DFT results

crystal & symmetry & system & observed & method & remark & result \\
\hline
La$_5$PdSn$_2$ & I4/mmm, tetragonal & - & - & vdW-DF-C09 & doubtful: it includes the strain energy of another functional's geometry & enthalpy of mixing ΔH$_{mix}$ from the Pm$\bar{3}$m end members Pd$_3$Sn and La$_3$Sn 16.58 meV per atom \\
Sr$_2$HgMoO$_6$ & I4/m, tetragonal & - & - & SevenNet-0 (machine-learned potential) & - & mean atomic volume 15 Å³ per atom \\
SrCu2Al & P63/mmc & - & - & r2SCAN & - & ρ$_{ab}$ (phonon-limited, 300 K) 7.432 micro-ohm cm; ρ$_c$ (phonon-limited, 300 K) 53.19 micro-ohm cm; total EPC strength λ 0.340; mean free path l$_e$ of conduction electrons at 300 K 12.05 nm \\
ZrSn$_2$S$_4$Se$_2$ & P3m1, trigonal & pressure: 4 GPa & - & HSE06+D3(BJ) & without LO-TO splitting & highest-frequency Γ mode without LO–TO splitting 381 cm^-1 \\
TaNi & P4/nmm, tetragonal & same cell size and shape as TaPd & - & PBEsol & - & ab-plane ρ × λ 10.09 10⁻¹⁶ Ω m²; product of resistivity and electron mean free path along the c direction 16.32 10⁻¹⁶ Ω m² \\
Au$_3$AgZn$_4$ & R$\bar{3}$m, rhombohedral & pressure: 20 GPa & - & HSE06 & - & computed band gap 0.0 eV \\
PbSnSeS & C2/m, monoclinic & - & - & rSCAN & doubtful: it includes the strain energy of another functional's geometry & enthalpy of formation -0.5 eV/atom \\
MgAu$_2$F$_8$ & C2/m, monoclinic & - & - & optB88-vdW & - & frequency of the lowest Γ-point optical mode (negative values denote imaginary frequencies) 33.97 cm^-1 \\
HgZnSe$_2$ & Pmc2$_1$, orthorhombic & - & - & r2SCAN & - & frequency of the lowest Γ-point optical mode (negative values denote imaginary frequencies) 21.41 cm^-1; lattice thermal conductivity (κ$_{xx}$ + κ$_{yy}$ + κ$_{zz}$)/3 at 300 K 1.344 W m-1 K-1; orientation-averaged phonon thermal conductivity at 300 K for isotopically pure material 1.352 W m-1 K-1 \\
χ-WCo$_3$ & - & (0001) plane strained biaxially by -1% & unstrained WCo3 (P63/mmc): volume 11.69 Å³/atom (diffraction) & r2SCAN+rVV10 & - & mean atomic volume 11 Å³ per atom \\
NbRh$_2$Al & P4/mmm, tetragonal & - & - & r2SCAN+rVV10+SOC & - & enthalpy of formation -0.8 eV/atom \\
NiW3B4 & Cm & - & - & PBEsol & - & frequency of the lowest Γ-point optical mode (negative values denote imaginary frequencies) 81.63 cm^-1 \\
Al$_2$In$_2$P$_2$AsSb & P1, triclinic & - & - & r2SCAN & - & mean atomic volume 26 Å³ per atom \\
KNaCa$_2$F$_2$Br$_4$ & Amm2, orthorhombic & - & - & r2SCAN & - & CBM effective mass 0.40 mₑ \\
NaAu3HfTe4 & P-43m & - & - & HSE06 & - & computed band gap 1.3 eV \\
Y$_6$ZnHg$_3$In$_2$ & I4mm, tetragonal & - & - & PET-OMat-S (machine-learned potential) & - & transverse sound velocity v$_t$ of the polycrystalline aggregate 1.756 km/s; θ$_D$ from the mean sound velocity 198.5 K \\